Q: What does r2SCAN+rVV10 give for defect chalcopyrite manganese selenogallate?
A: The average volume per atom is 24.6 Å³ per atom.
As measured, MnGa2Se4 (I-4) has a volume of 24.76 Å³/atom (diffraction).

Task: estimate the HSE06+D3 result for monoclinic HgCd(SH)SCl (No. 11).
Answer: average volume per atom 22.5 Å³ per atom

Task: estimate the DFT (r2SCAN) result for KNbO2 (R3m).
Answer: average volume per atom 12.7 Å³ per atom

Q: What does DFT (r2SCAN) give for orthorhombic Ga2Al7 (No. 71)?
A: The average volume per atom is 16.1 Å³ per atom.